InBP$_{2}$ (11-20) surface (space group R3m, no. 160), 9.1-Å-thick slab / GGA-PBEsol / mean distance to the nearest neighbour: 2.084 Å / distance between the film's outermost nuclei: 8.311 Å / shortest distance between two atoms: 1.911 Å
RuNiAl$_{2}$ intermetallic (space group P4/mmm, no. 123), (110) face, 12.6-Å-thick slab / GGA-PBEsol / mean distance to the nearest neighbour: 2.491 Å / distance between the film's outermost nuclei: 10.53 Å / shortest distance between two atoms: 2.412 Å
indium aluminum gallium oxide In$_{2}$AlGaO$_{6}$ (space group R3, no. 146) / PBE0@PBE / calculated band gap: 4.48 eV
LiNiOS (11-20) surface (space group R3m, no. 160), 4.6-Å-thick slab / GGA-PBEsol / density of states within about 0.2 eV of the Fermi level: 0.662 states/eV per atom
CuAl2 (space group Cmmm), (010) surface, 11.6 Å film / GGA-PBEsol / surface energy: 1.26 J/m²
Sc$_{2}$CO (10-10) surface (space group R-3m, no. 166), 5.6-Å-thick slab / r²SCAN / density of states within about 0.2 eV of the Fermi level: 0.482 states/eV per atom
WMoTeS$_{3}$, atomically thin sheet / HSE / calculated band gap: 1.93 eV
PtCu intermetallic, thin film exposing the (11-20) face, ~10 Å slab cut parallel to {110} of the cubic parent structure, with Ag occupying the outermost Cu sites / r²SCAN / density of states within about 0.2 eV of the Fermi level: 0.526 states/eV per atom
lithium tantalum niobium oxide Li$_{2}$TaNbO$_{6}$ (space group R3, no. 146), neutral lithium-on-niobium antisite defect, 40 atoms per supercell / GGA-PBE / mean outward shift of the defect site's first shell of neighbours: 0.218 Å / largest shift of a host atom: 0.396 Å
C (space group R-3m, no. 166), atomically thin sheet, layer count 4 / rVV10 / work function: 4.32 eV [experiment: C (graphene, P63/mmc): work function = 4.34 eV (monolayer, film)]
tantalum niobium carbide Ta$_{3}$NbC$_{4}$ (space group Pm-3m, no. 221) / LDA / volume: 10.7 Å³ per atom
Si3CGe2 (space group I-4m2), (100) surface, 3.6 Å film / LDA / electron affinity: 4.29 eV
NbWGe$_{2}$Si$_{2}$, thin film exposing the (100) face, slab thickness of about 12 Å, indexed in the ordered cell, Ge atoms nearest the surface replaced with Hf / LDA / work function: 3.47 eV
BiInSe3 (space group C2/m), sheet, 1 layer / LDA / ionization potential: 5.73 eV
WMo$_{2}$ intermetallic (space group Fmmm, no. 69) / GGA-PBEsol / volume: 15.4 Å³ per atom
AlGa3N4 (space group P3m1), neutral N vacancy (site 3 of 4), 32-atom cell / r²SCAN / mean outward shift of the defect site's first shell of neighbours: -0.066 Å / largest shift of a host atom: 0.067 Å